| formula | space group | case | theory | remark | result | observed |
|---|---|---|---|---|---|---|
| Ti2Sn3C5 | #156 | - | GLLB-SC | - | directional harmonic mean hole mass ⟨1/m_h*⟩⁻¹ 0.405 mₑ | - |
| RbTaSCl4 | #5 | - | DFT-HSE06 | - | theoretical VBM–CBM gap 3.46 eV | - |
| LiPtAl2 | #225 | - | DFT-PBEsol | - | density of states N(E) averaged over approximately E_F ± 0.2 eV 0.241 states/eV per atom; ⟨v_F⟩ 9.984 10⁵ m/s; direction-averaged ω_p 7.013 eV; mean ρ_0 × λ over crystal directions 10.64 10⁻¹⁶ Ω m² | - |
| Zr2SbS | R3m | on the lattice of Ti2SbS | DFT-r2SCAN | - | resistivity ρ at 300 K 18.0 uOhm cm | - |
| HfMo5Ga2 | P-4m2 | - | PET-OMat-S (machine-learned potential) | - | C44 74.93 GPa; Voigt-Reuss-Hill Poisson ratio ν_VRH 0.296; isotropic aggregate V_P 5.417 km/s; polycrystalline shear wave velocity 2.914 km/s; θ_D^el 384.4 K | - |
| orthorhombic palladium monogermanide | - | - | DFT-r2SCAN | - | heat of formation -0.42 eV per atom | - |
| platinum(II) sulfide (PtS) | #84 | uniaxial [110] strain of -4.5%, laterally clamped | DFT-HSE06 | - | theoretical VBM–CBM gap 1.24 eV | unstrained PtS (P42/mmc): band gap 1.4 eV (powder, diffuse reflectance) |
| Ca3NP | #194 | - | PET-MAD-S 1.6 (machine-learned potential) | - | heat of formation -1.09 eV per atom | - |
| CuInW2O8 | #15 | - | DFT-PBEsol | - | heat of formation -1.85 eV per atom | - |
| VTiCN | I41md | - | mBEEF | - | volume per atom 9.2 Å³ per atom | - |
| InGa5P3Bi3 | #156 | - | PET-OMat-S (machine-learned potential) | without LO-TO splitting | ω_max(Γ) 319 cm⁻¹ | - |
| InAu2Sb | #166 | - | DFT-r2SCAN | - | volume per atom 22.9 Å³ per atom | - |
| ordered Si0.75Ge0.25O2 | #47 | - | evGW@r²SCAN | - | theoretical VBM–CBM gap 7.83 eV | - |
| Nb3Mo3AgAl | #146 | - | MACE-MPA-0 (machine-learned potential) | - | C44 89.64 GPa; Voigt-Reuss-Hill Poisson ratio ν_VRH 0.323; isotropic aggregate V_P 5.409 km/s; polycrystalline shear wave velocity 2.768 km/s; θ_D^el 362.0 K | - |
| La4NiPt3Si4 | #5 | under 1 GPa | DFT-r2SCAN | without LO-TO splitting | ω_max(Γ) 331 cm⁻¹ | - |
| LiNbO3-type zinc metagermanate | - | - | DFT-HSE06 | - | volume per atom 9.5 Å³ per atom | - |
| MgLaNi2P2 | P-3m1 | - | SevenNet-l3i5 (machine-learned potential) | - | volume per atom 16.1 Å³ per atom | - |
| sodium hexasulfide (NaS3) | #44 | - | MS0 | - | density of states N(E) averaged over approximately E_F ± 0.2 eV 0.160 states/eV per atom; ⟨v_F⟩ 5.471 10⁵ m/s | - |
| Sr2Sn | #225 | - | WC | - | theoretical VBM–CBM gap 0.46 eV | - |
| BaAu2SiTe3Se | #1 | uniaxial [100] strain of +1.6%, laterally clamped | DFT-HSE06 | - | average nearest-neighbor distance 2.579 angstrom; minimum first-shell distance around Te 2.529 angstrom; largest Te–ligand distance in the first coordination shell 2.609 angstrom | - |
| ordered K0.5Na0.5SnBi | #99 | - | AM05 | - | volume per atom 37.0 Å³ per atom | - |
| Hf3Pt2Au | #123 | - | OFR2 | - | heat of formation -0.81 eV per atom | - |
| ordered Si0.5Sn0.5 | #51 | biaxially strained by +3.6% in the (001) plane | DFT-PBEsol | - | volume per atom 27.5 Å³ per atom | - |
| Ta2Hf2MoP5 | #187 | - | PET-OMat-S (machine-learned potential) | - | K_0 169 GPa | - |